Within DFT-LDA, KHgAs3O6 in No. 146 is found to have a formation energy per atom of -1.27 eV per atom.

InB2P3 in R3 (+2% biaxial strain in the (11-20) plane, other dimensions held) was studied in DFT (PBE), where its mean nearest-neighbour distance equals 2.087 Å, its distance from phosphorus to the closest atom in its first coordination shell equals 1.918 Å and its first-shell P bond distance (max.) equals 2.649 Å.

Within r2SCAN meta-GGA, delafossite CuRhO2 in R-3m (+2.25% shear strain between [0001] and [1-100]) (remark: doubtful) is found to have a m_h* (harmonic average over directions) of 2.102 m_0.

Within DFT (PBEsol), hafnium ruthenium nitride (HfRu2N3) in No. 164 is found to have a V/N of 10.0 Å³ per atom.

Within DFT-LDA, cadmium chloride (CdCl2) in No. 166 (+2% biaxial strain in the (0001) plane) is found to have a mean high-frequency relative permittivity of 3.656, a n_∞ (orientational average) of 1.912 and a birefringence Δn (n_e − n_o) of -0.192. When unstrained CdCl2 (R-3m) is measured, the refractive index is 1.85 (at 589 nm, middle principal value).

Sn3STe2 in No. 164 (+2% uniaxial strain along [0001]) was studied in DFT (PBE), where its lowest optical-branch frequency at the BZ center (negative for an imaginary mode) equals -65.93 cm^-1.

Within DFT (PBEsol), L10 PtFe in No. 123 (-4.5% biaxial strain in the (110) plane, other dimensions held) (remark: not the ground state) is found to have a density of states N(E) averaged over approximately E_F ± 0.4 eV of 1.054 states/eV per atom, a largest single-site spin moment (m_max) of 2.553 μ_B, a strain-induced change in total energy of 99.14 meV per atom and an average in-plane stress (σ_xx + σ_yy)/2 (tensile > 0) of -29.74 GPa. As measured, PtFe (P4/mmm) has an ordered moment of 2.8 μB (for Fe, by neutron diffraction, on a bulk sample).

Within PET-OMat-S (machine-learned potential), scandium aluminum gallium nitride (Sc4AlGaN6) in No. 12 (+1.6% biaxial strain in the (001) plane) is found to have a strain-induced change in total energy of 7.832 meV per atom and an average in-plane stress (σ_xx + σ_yy)/2 (tensile > 0) of 7.083 GPa.

Within Stillinger-Weber (force field), Cd5S4Se in Cm is found to have a Voigt–Reuss–Hill shear modulus of 39.25 GPa, a Young's modulus (Voigt–Reuss–Hill average) of 96.52 GPa, a Poisson's ratio (Hill) of 0.230, a longitudinal sound velocity v_l (polycrystalline) of 4.714 km/s, a v_t (polycrystal) of 2.793 km/s and an elastic-constant Debye temperature T_D of 313.4 K.

potassium silver cobalt fluoride (K2AgCoF6) in No. 225 was studied in DFT (PBEsol), where its formation energy per atom equals -2.03 eV per atom.

Within rSCAN, Hf2ZrGeO8 in Pmm2 (remark: doubtful: it includes the strain energy of another functional's geometry) is found to have a formation energy per atom of -3.20 eV per atom.

Within PET-OMat-S (machine-learned potential), tin germanide (Sn5Ge7) in No. 143 (+1.2% shear strain between [0001] and [11-20]) is found to have a strain-induced change in total energy of 0.299 meV per atom and a tangential stress of 0.295 GPa.